Simulation summary

Crystal & Symmetry & Case & Functional & Remark & Result & expt. \\
\hline
Cd$_{2}$OS (010) & Cm & slab thickness = 5.8 Å & HSE & - & surface energy 0.51 J/m2 & - \\
YPd7Si2 & I4/mmm & (100) surface, 4.0 Å film & HSE & - & density of states within about 0.2 eV of the Fermi level 0.341 states/eV per atom & - \\
Rh$_{2}$In$_{2}$Sn (10$\bar{1}$0) & P$\bar{3}$m1 & slab thickness = 11.5 Å & v2-sregTM & - & calculated band gap 0.00 eV & - \\
MoNiAu$_{2}$ & P4mm & - & r²SCAN & - & lattice constant a 2.765 Å; lattice constant c 7.923 Å; density 15.03 g/cm³; mean distance to the nearest neighbour 2.647 Å; shortest distance between two atoms 2.557 Å & - \\
LaRhGe$_{2}$ & Cmcm & - & r²SCAN & - & calculated band gap 0.00 eV & - \\
Ta$_{3}$CrAl$_{2}$C$_{2}$ & P3m1 & neutral Al-on-Ta antisite (Al$_{Ta}$) (site 3 of 3), calculated in a cell of 32 atoms & BEEF-vdW & - & density of states within about 0.4 eV of the Fermi level 0.459 states/eV per atom & - \\
Tl2ZnF4 & I4/mmm & - & GGA-PBEsol & - & lowest optical phonon at the zone centre (negative if imaginary) 32.96 cm⁻¹ & - \\
Fe$_{2}$Pt$_{2}$Ni$_{5}$ & - & thin film exposing the (100) face, thickness ≈ 12 Å, indices referred to the ordered cell, Mn substituted for the outermost Ni & HSE & - & net moment 1.96 μB/atom & - \\
Ti$_{3}$InO & Cmcm & neutral vacant Ti site (Va$_{Ti}$) (15-fold site), calculated in a cell of 30 atoms & r2SCAN+D3(BJ)-ATM & - & density of states within about 0.4 eV of the Fermi level 0.611 states/eV per atom & - \\
La$_{6}$YS$_{8}$ & I4/mmm & neutral vacant S site (Va$_{S}$) (5-fold site), 30-atom cell, μ$_{i}$ = μ$_{i}$(pure element) & r²SCAN & - & defect formation energy 5.25 eV & - \\
Mg$_{4}$Al$_{3}$GaS$_{10}$ & Cm & - & MACE-MPA-0+D3(BJ) (machine-learned potential) & - & energy of formation -1.30 eV/atom & - \\
VHf2NbC4 & C2/m & (010) surface, 6.3 Å film & HSE & doubtful: it includes the strain energy of another functional's geometry & surface energy 3.29 J/m2 & - \\
In8P3As2Sb3 & Cm & Si substituting for P (site 1 of 3), 1 in 9 & r²SCAN & - & lattice constant a 7.558 Å; lattice constant b 4.369 Å; lattice constant c 29.07 Å; mean distance from the doped site to its 4 nearest neighbours 2.589 Å; change in volume per atom 0.076 % & - \\
Mn2FeAs & F-43m & (110) surface, 8.0 Å film & PBEsol+DMFT & - & largest lasting moment of a d shell in the paramagnet 3.336 μB; largest instantaneous moment of a d shell 3.533 μB & - \\
Sc$_{5}$HfZn$_{6}$ & - & thin film exposing the (010) face, thickness ≈ 14 Å, indexed as {110} in the underlying cubic cell & r²SCAN & - & calculated band gap 0.00 eV & - \\
Ti$_{5}$Zn$_{2}$Ga$_{5}$ & C2/m & - & r²SCAN & - & lattice constant a 13.65 Å; lattice constant b 4.082 Å; lattice constant c 8.510 Å; β of the conventional cell 128.1 ° & - \\
Y$_{6}$Ag$_{4}$AlGa & I4/mmm & - & GGA-PBEsol & - & volume 22.8 Å³/atom & - \\
Ca$_{5}$Ge$_{3}$ & I4/mcm & - & HSE12s & doubtful: the average over energy may be far from the value at the Fermi level itself, and can even change the other way & density of states within about 0.4 eV of the Fermi level 0.415 states/eV per atom & - \\
Li$_{4}$SnSiS$_{6}$ & P1 & - & HSE & - & energy of formation -1.07 eV/atom & - \\
TiNb2TaC4 & P4/mmm & neutral C vacancy (next to 2 Nb, 2 Ta and 2 Ti), 32-atom cell & r²SCAN & - & mean outward shift of the defect site's first shell of neighbours 0.120 Å; largest shift of a host atom 0.128 Å & - \\
TiTaAl & - & thin film exposing the (10$\bar{1}$0) face, about 8 Å thick, with indium in place of the outermost aluminum & GGA-PBEsol & - & density of states within about 0.2 eV of the Fermi level 0.894 states/eV per atom & - \\
Zr$_{3}$O$_{2}$ (10$\bar{1}$1) & R$\bar{3}$c & slab thickness = 13.8 Å & r²SCAN & - & mean distance to the nearest neighbour 2.208 Å; distance between the film's outermost nuclei 12.76 Å; shortest distance between two atoms 2.092 Å & - \\
Ti$_{5}$Zn$_{2}$Al (100) & I4/mmm & slab thickness = 4.0 Å & GGA-PBEsol & - & work function 3.86 eV & - \\
Pb5SSe3Te & Cm & (010) surface, 8.7 Å film & LDA & doubtful: it includes the strain energy of another functional's geometry & surface energy 0.44 J/m2 & - \\
ordered MoGe$_{0.5}$Si$_{1.5}$ (110) & P4mm & slab thickness = 4.6 Å & GGA-PBEsol & - & density of states within about 0.2 eV of the Fermi level 0.746 states/eV per atom & - \\
SnGe3Si3 & Cm & Mn substituting for Si (site 5 of 6), 1 in 18 & r²SCAN & - & lattice constant a 6.985 Å; lattice constant b 4.033 Å; lattice constant c 23.19 Å; mean distance from the doped site to its 4 nearest neighbours 2.482 Å; change in volume per atom 0.297 % & - \\
Ca$_{8}$Rh (111) & Fm$\bar{3}$m & slab thickness = 12.7 Å & HISS & - & work function 2.87 eV & - \\
HfZrMo (100) & I4mm & slab thickness = 5.0 Å & SG4 & - & density of states within about 0.2 eV of the Fermi level 1.335 states/eV per atom & - \\
YMn2Ga4 & I4/mmm & (101) surface, 8.0 Å film & r²SCAN & - & net moment 1.06 μB/atom & - \\
Zr$_{3}$GeO (110) & Cmcm & slab thickness = 13.4 Å & vdW-DF2 & - & density of states within about 0.2 eV of the Fermi level 0.691 states/eV per atom & - \\
magnesium metatitanate & P$\bar{1}$ & - & MACE-MPA-0 (machine-learned potential) & - & shear modulus (Hill average) 35.87 GPa; Young's modulus (Hill average) 93.29 GPa; Poisson's ratio (Hill average) 0.300; longitudinal speed of sound in a polycrystal 6.812 km/s; transverse speed of sound in a polycrystal 3.639 km/s; elastic Debye temperature 493.7 K & MgTiO3 (R-3): Debye temperature = 687 K (from elastic constants, from the density and sound velocities measured by Liebermann); MgTiO3 (ilmenite structure, R-3): longitudinal speed of sound = 8.38 km/s (polycrystal), transverse speed of sound = 4.49 km/s (polycrystal) \\
RuIr3S8 & R-3 & - & GGA-PBEsol & - & energy of formation -0.51 eV/atom & - \\